Computed values

According to MACE-MPA-0 (machine-learned potential), ReB3 (R-3m) (remark: without LO-TO splitting) has a top optical phonon of 801 cm-1.
At the MACE-MPA-0 (machine-learned potential) level, Mn2N (P63/mmc) (+3.6% biaxial strain in the (0001) plane, other dimensions held) (remark: without LO-TO splitting) shows a top optical phonon of 403 cm-1.
According to MACE-MPA-0 (machine-learned potential), Al4 Cu1 Ru3 (Pmmm) (remark: without LO-TO splitting) has a top optical phonon of 372 cm-1.
According to SG4, tetragonal scheelite bismuth vanadate (remark: without LO-TO splitting) has a top optical phonon of 806 cm-1. Measurements on BiVO4 (monoclinic fergusonite-type (scheelite-derived), C2/c) find a highest zone-centre phonon of 830 cm⁻¹ (single crystal, 300 K, Raman spectroscopy).
At the SevenNet-l3i5 (machine-learned potential) level, Ga3 V2 (C2/m) (in the unit cell of V<sub>2</sub>Al<sub>3</sub>) (remark: doubtful: it relaxed to a cell whose proportions differ from the given one's by over 8%; without LO-TO splitting) shows a top optical phonon of 273 cm-1.
According to PET-OMAD-S (machine-learned potential), Cd3 Se1 Sn2 Te4 (I4mm) (remark: without LO-TO splitting) has a top optical phonon of 152 cm-1.
According to MACE-MPA-0 (machine-learned potential), Ba4 Ge3 Hf1 O12 (P4/mmm) (remark: without LO-TO splitting) has a top optical phonon of 714 cm-1.
According to PBEsol, Al4 As2 N1 P1 (Amm2) (remark: without LO-TO splitting) has a top optical phonon of 546 cm-1.